With HSE, we obtain for NaAg4Cl5 (I4/mmm, #139) (+1.5% uniaxial strain along [001]) (remark: without LO-TO splitting) a top zone-centre optical mode of 181 1/cm. With r²SCAN, we obtain for K2Li2TiTe4 (C222, #21) (remark: without LO-TO splitting) a top zone-centre optical mode of 383 1/cm. Calculations on Sb2Al2N3P (P3m1, #156) with r²SCAN (remark: without LO-TO splitting) yield a top zone-centre optical mode of 790 1/cm. Calculations on LaNiGa3 (I4mm, #107) with GGA-PBEsol (remark: without LO-TO splitting) yield a top zone-centre optical mode of 250 1/cm. Calculations on TiPtS2Se2 (P3m1, #156) with optB88-vdW (remark: without LO-TO splitting) yield a top zone-centre optical mode of 327 1/cm. With PET-OMAD-S (machine-learned potential), we obtain for SrCuH3 (Cmc21, #36) (remark: without LO-TO splitting) a top zone-centre optical mode of 1555 1/cm. Calculations on Sr2Au (I4/mcm, #140) with GGA-PBEsol (remark: without LO-TO splitting) yield a top zone-centre optical mode of 128 1/cm. Calculations on HfV3P2 (I4mm, #107) (+1.5% biaxial strain in the (110) plane, other dimensions held) with HSE (remark: without LO-TO splitting) yield a top zone-centre optical mode of 422 1/cm. With GGA-PBEsol, we obtain for Zr4GaSi (I422) (remark: without LO-TO splitting) a top zone-centre optical mode of 315 1/cm. Calculations on Ge3Si2 (R-3m) (+3% biaxial strain in the (0001) plane) with PET-OMAD-S (machine-learned potential) (remark: without LO-TO splitting) yield a top zone-centre optical mode of 437 1/cm. With SevenNet-0 (machine-learned potential), we obtain for GaAl6Sb4As3 (R3m, #160) (remark: without LO-TO splitting) a top zone-centre optical mode of 321 1/cm. Calculations on strontium dioxide (Cmcm, #63) with GAM (remark: without LO-TO splitting) yield a top zone-centre optical mode of 831 1/cm. Experimentally, SrO2 (I4/mmm) has a highest zone-centre phonon of 865 cm⁻¹ (powder, Raman). With GGA-PBEsol, we obtain for ordered In0.75Ga0.25P0.5Sb0.5 (R3m, #160) (+3.6% biaxial strain in the (0001) plane, other dimensions held) (remark: without LO-TO splitting) a top zone-centre optical mode of 316 1/cm. With r²SCAN, we obtain for B2NP (R3m) (+1.5% biaxial strain in the (0001) plane, other dimensions held) (remark: without LO-TO splitting) a top zone-centre optical mode of 1088 1/cm. With r²SCAN, we obtain for K2CuAuO4 (Amm2) (on the lattice of Rb2CuAuO4) (remark: without LO-TO splitting) a top zone-centre optical mode of 631 1/cm. With r²SCAN, we obtain for Zn3S2Se (Immm, #71) (remark: without LO-TO splitting) a top zone-centre optical mode of 262 1/cm. With r²SCAN, we obtain for mercuric telluride (P3221, #154) (remark: without LO-TO splitting) a top zone-centre optical mode of 177 1/cm. When HgTe (zinc blende, F-43m) is measured, the highest zone-centre phonon is 116 cm⁻¹ (film, 1.5 K, resonant Raman scattering). With GGA-PBEsol, we obtain for YZr2N3 (I4/mmm, #139) (+1% biaxial strain in the (001) plane) (remark: without LO-TO splitting) a top zone-centre optical mode of 519 1/cm. With r²SCAN, we obtain for Co2Fe3 (C2/m, #12) (-1.2% biaxial strain in the (001) plane) (remark: without LO-TO splitting) a top zone-centre optical mode of 315 1/cm. With r²SCAN+D3(BJ), we obtain for CClN (Pmmn, #59) (remark: without LO-TO splitting) a top zone-centre optical mode of 2265 1/cm. Measurements on it find a highest zone-centre phonon of 2210 cm⁻¹ (polycrystal, 78 K, Raman). With PET-MAD-S 1.6 (machine-learned potential), we obtain for ScZrSi2Sb2 (P4mm, #99) (remark: without LO-TO splitting) a top zone-centre optical mode of 294 1/cm. Calculations on AsF4 (P1) with r²SCAN+D3(BJ) (remark: without LO-TO splitting) yield a top zone-centre optical mode of 746 1/cm. Calculations on Hf3Zn2In (P4/mmm) (+0.5% uniaxial strain along [001]) with r²SCAN (remark: without LO-TO splitting) yield a top zone-centre optical mode of 184 1/cm. Calculations on ordered Cd0.4Hg0.6Te (I-4m2, #119) with SevenNet-l3i5 (machine-learned potential) (remark: without LO-TO splitting) yield a top zone-centre optical mode of 136 1/cm.